First-principles data

Within SevenNet-0 (machine-learned potential), sphalerite (zinc sulfide) (+2.4% equibiaxial strain in (001), other strain components zero) (remark: without LO-TO splitting) is found to have a highest Γ-point phonon frequency of 219 cm-1. Experimentally, unstrained ZnS (F-43m) has a highest zone-centre phonon of 277 cm⁻¹ (Raman scattering at room temperature).
Ge3 Pt2 (P-3m1, #164) was studied in DFT-PBEsol (remark: without LO-TO splitting), where its highest Γ-point phonon frequency equals 201 cm-1.
Within PET-OMAD-S (machine-learned potential), antifluorite diberyllium boride (remark: without LO-TO splitting) is found to have a highest Γ-point phonon frequency of 708 cm-1.
C1 Ca1 Se3 (R-3c, #167) was studied in DFT-PBEsol (remark: without LO-TO splitting), where its highest Γ-point phonon frequency equals 795 cm-1.
Within revPBE+D3(BJ), NaAg2 (Fd-3m) (remark: without LO-TO splitting) is found to have a highest Γ-point phonon frequency of 244 cm-1.
Within WC, Ag1 Cd1 (Pm-3m, #221) (pressurized to 3 GPa) (remark: without LO-TO splitting) is found to have a highest Γ-point phonon frequency of 148 cm-1.
Within DFT-PBEsol, β-cristobalite silica (I-42d, #122) (+1% strain applied along the [001] axis) (remark: without LO-TO splitting) is found to have a highest Γ-point phonon frequency of 1110 cm-1. As measured, unstrained SiO2 (P42/mnm) has a highest zone-centre phonon of 966.2 cm⁻¹ (Raman).
Within PBE+D3, hcp magnesium (P6$_{3}$/mmc, #194) (+1% isotropic strain within the (0001) plane) (remark: without LO-TO splitting) is found to have a highest Γ-point phonon frequency of 260 cm-1. As measured, unstrained Mg (hcp, P63/mmc) has a highest zone-centre phonon of 7.23 THz, or 241 cm⁻¹ (290 K, Γ3+ mode, from force-constant fit to measured phonon data).
rock-salt potassium bromide (Fm-3m, #225) was studied in PET-OMAD-S (machine-learned potential) (remark: without LO-TO splitting), where its highest Γ-point phonon frequency equals 109 cm-1. As measured, KBr (Fm-3m) has a highest zone-centre phonon of 115 cm⁻¹ (film, far-infrared transmission).
Ag1 Mg1 Pd1 Sn1 (F-43m, #216) was studied in DFT (LDA) (remark: without LO-TO splitting), where its highest Γ-point phonon frequency equals 227 cm-1.
Ag1 Bi1 Mg1 (F-43m, #216) was studied in DFT (LDA) (remark: without LO-TO splitting), where its highest Γ-point phonon frequency equals 167 cm-1.
fluorite-type strontium chloride (+1% isotropic strain within the (001) plane) was studied in DFT (LDA) (remark: without LO-TO splitting), where its highest Γ-point phonon frequency equals 196 cm-1.